DFT results

r2SCAN meta-GGA run on hafnium(IV) silicate (HfSiO4) (Pmn2_1, #31), (1 0 0)-oriented surface, slab thickness = 6.0 Å finished: ionization energy = 7.45 eV
DFT (PBE) run on hexagonal SnPt finished: lattice constant a = 4.189 Å, lattice constant c = 5.511 Å; vs measured: a = 4.1, c = 5.432 Å (niggliite)
PBE+D3 run on LiSbSe2 (P4/nmm), sheet, 1 layer finished: cleavage energy = 0.60 J/m²
HSEsol run on Ga4InAs4Sb (R3m, #160), (11-20)-oriented surface, slab thickness = 4.1 Å finished: ionization energy = 5.57 eV
DFT (PBEsol) run on ordered Zr0.5Ti0.5Si2 (Amm2, #38), (0 1 0)-oriented surface, slab thickness = 3.6 Å finished: work function = 4.41 eV
r2SCAN meta-GGA run on ditantalum pentoxide (Ta2O5) (Pmmn, #59), (0 1 0)-oriented surface, slab thickness = 13.1 Å finished: electron affinity = 4.32 eV; vs measured: Ta2O5 (phase not stated): electron affinity = 3.3 eV
DFT (PBE) run on SnMn3 (P6_3/mmc, #194), point defect Ga_Sn, 1 in every 6 substituted (remark: doubtful) finished: density of states within about 0.4 eV of the Fermi level = 1.087 states/eV per atom, spin polarisation near the Fermi level = 24.53 %
DFT (PBE) run on zinc-blende aluminum monophosphide, (1 1 0)-oriented surface, slab thickness = 5.8 Å finished: calculated band gap = 0.39 eV; vs measured: bulk AlP (F-43m): band gap = 2.45 eV (300 K)
PBE+D3 run on Al2GaIn3As6 (Pm, #6) (remark: doubtful: it includes the strain energy of another functional's geometry) finished: energy of mixing from In2AlAs3 and Ga2AlAs3 in the Pm structure = 12.05 meV/atom
DFT (PBE) run on Al4P2AsSb (P-42m, #111), point defect Se_P, 1 in every 8 substituted finished: lattice constant a = 5.759 Å, lattice constant c = 5.746 Å, mean distance from the doped site to its 4 nearest neighbours = 2.589 Å, change in volume per atom = 0.695 %
HSE06@PBE run on ordered MoS1.5Te0.5 (Cm, #8), 2D sheet, layer count 1 finished: calculated band gap = 2.01 eV
optB88-vdW run on NiPtTe2 (P-3m1, #164), (10-10)-oriented surface, slab thickness = 3.6 Å finished: density of states within about 0.2 eV of the Fermi level = 0.508 states/eV per atom
PET-OMat-S (machine-learned potential) run on ditantalum boride (Ta2B) (Pbcn, #60) (remark: without LO-TO splitting) finished: highest zone-center phonon = 706 cm⁻¹
DFT (PBEsol) run on diindium pentatelluride (In2Te5) (I4/m, #87) finished: volume = 32.9 Å³ per atom; vs measured: In2Te5 (C2/c): volume = 35.19 Å³/atom (diffraction)
r2SCAN meta-GGA run on InAl4BN6 (Cm) finished: calculated band gap = 3.02 eV
DFT (PBEsol) run on E-phase NiTiSi finished: formation energy = -0.91 eV per atom